r2SCAN run on M'-YTaO4 (P2/c) finished: formation energy = -3.6 eV/atom; vs expt.: formation enthalpy -2067 kJ/mol (M' monoclinic, powder, 298 K, oxide melt solution calorimetry with literature oxide enthalpies)